Simulation summary

MACE-MPA-0 (machine-learned potential) predicts that GePbSi$_{2}$C$_{3}$Sn in Pm, no. 6 has a shear modulus (Hill average) of 41.48 GPa, a Young's modulus (Hill average) of 109.6 GPa, a highest zone-centre vibration of the computed cell of 621.2 cm⁻¹, an energy of mixing from GeSi3C3Sn and GePb3C3Sn in the Pmm2 structure of 66.58 meV/atom, a Poisson's ratio (Hill average) of 0.321 and a longitudinal speed of sound in a polycrystal of 5.005 km/s.
DFT (r2SCAN) predicts that P substituting for O (site 3 of 3) in TiV3O8 in Cmmm (1 in 16) has a density of states within about 0.4 eV of the Fermi level of 0.201 states/eV per atom, a spin polarisation near the Fermi level of 88.04 %, a net spin moment of the cell of 5 μB and a largest spin moment on one atom of 1.049 μB.
r2SCAN+D3(BJ) predicts that InAlNSb in P3m1, no. 156 has a density of states within about 0.2 eV of the Fermi level of 0.201 states/eV per atom.
DFT (PBEsol) predicts that a neutral missing Hf atom (site 2 of 3) in Hf$_{2}$CN in C2/m, no. 12 (24-atom supercell) has a density of states within about 0.4 eV of the Fermi level of 0.303 states/eV per atom.
DFT (r2SCAN) gives a Sb-on-Si substitution in MoSiC$_{2}$ in P6$_{3}$mc, no. 186 (1/8 substitution) a density of states within about 0.4 eV of the Fermi level of 0.443 states/eV per atom.
DFT (PBEsol) gives B1 ZnO a volume of 9.8 Å³ per atom. Experimentally, ZnO (P63mc) has a volume of 11.90 Å³/atom (293 K, diffraction).
DFT (PBEsol) predicts that Ta$_{2}$NbN$_{3}$ in P-6, no. 174 has an energy of formation of -1.37 eV per atom.
PBE+rVV10L predicts that a (100) surface slab of TiMoSi$_{2}$ (film thickness ~8 Å, plane indexed on the ordered lattice, Zr replacing the outermost Ti atoms) has a calculated band gap of 0.00 eV.
PET-OMAD-S (machine-learned potential) predicts that a neutral missing Sb atom in rock salt YSb (Y-rich case, periodic cell with 32 atoms) has a defect formation energy of 0.82 eV.
DFT (PBEsol) gives a Bi-on-Mn substitution (site 3 of 3) in Cd$_{2}$Mn$_{3}$Te$_{5}$ in Cm, no. 8 (1/9 substitution) (remark: not the ground state) a net spin moment of the cell of 38.99 μB and a largest spin moment on one atom of 4.304 μB.
PBE+D3(BJ) gives ordered Ca$_{0.5}$Sr$_{0.5}$F$_{2}$(11-20) in R-3m, no. 166 (4.0 Å thick) an ionization potential of 6.75 eV.
HSE06@PBE predicts that a 2D sheet of AgNO$_{2}$ in Imm2, no. 44 (3 ML) has a calculated band gap of 2.12 eV.
WC gives the (001) face of carobbiite (KF) (10.6 Å thick) a calculated smallest direct gap of 5.352 eV. In the lab, bulk KF (rocksalt, Fm-3m) shows a band gap of 10.7 eV.
revPBE gives the (111) surface of Mo in Im-3m (4.5 Å film) (remark: doubtful: it includes the strain energy of another functional's geometry) a surface energy of 2.85 J/m². Experimentally, Mo (bcc, Im-3m) has a mean surface energy of 2.2 J/m².
PBE+D2 predicts that N substituting for O in calcite-type ScBO3 in R-3c (16.7% N) has a net spin moment of the cell of 1 μB and a largest spin moment on one atom of 0.689 μB.
DFT (PBE) predicts that the (10-10) surface of SiC in P63/mmc (12.5 Å film) has a mean distance to the nearest neighbour of 2.012 Å, a distance between the film's outermost nuclei of 11.40 Å and a shortest distance between two atoms of 1.971 Å.
DFT (PBEsol) gives the (10-10) surface of SnGe in P63mc (3.7 Å film, hydrogen-capped) an ionization potential of 4.82 eV.
DFT (PBEsol) predicts that a Bi-on-W substitution in TaTiW$_{2}$ in P2/m, no. 10 (12.5% Bi-doped) has a lattice constant a of 2.803 Å, a lattice constant b of 4.502 Å, a lattice constant c of 5.339 Å, a mean distance from the doped site to its 14 nearest neighbours of 3.027 Å and a change in volume per atom of 3.227 %.
DFT (PBE) predicts that NiTi$_{2}$ in Fm-3m, no. 225 (remark: doubtful) has a mean Fermi velocity of 2.030 10⁵ m/s.
DFT (PBE) predicts that ordered K$_{0.25}$Na$_{0.75}$Ta$_{0.5}$Nb$_{0.5}$O$_{3}$ in P-4m2, no. 115 (remark: doubtful) has a mean electron mass of 0.41 electron masses.
WC predicts that a neutral missing Si atom in Hf$_{3}$Si$_{3}$N$_{8}$ in R3, no. 146 (28-atom supercell) has a net spin moment of the cell of 2 μB and a largest spin moment on one atom of 0.487 μB.
DFT (PBEsol) gives InGaAlAs3 in Imm2 a lattice constant a of 4.103 Å, a lattice constant b of 4.111 Å, a lattice constant c of 17.43 Å, a density of 4.927 g/cm³, a mean distance to the nearest neighbour of 2.491 Å and a shortest distance between two atoms of 2.465 Å.
DFT (PBEsol) predicts that a (001) surface slab of Co$_{2}$Pd (thickness ≈ 12 Å, indexed as {110} in the underlying cubic cell, Fe substituted for the outermost Co) has a density of states within about 0.2 eV of the Fermi level of 1.241 states/eV per atom, a spin polarisation near the Fermi level of -77.23 % and a largest spin moment on one atom of 3.005 μB.
DFT (PBEsol) gives ordered Sc$_{0.5}$In$_{0.5}$N in P4/mmm, no. 123 a volume of 11.9 Å³ per atom.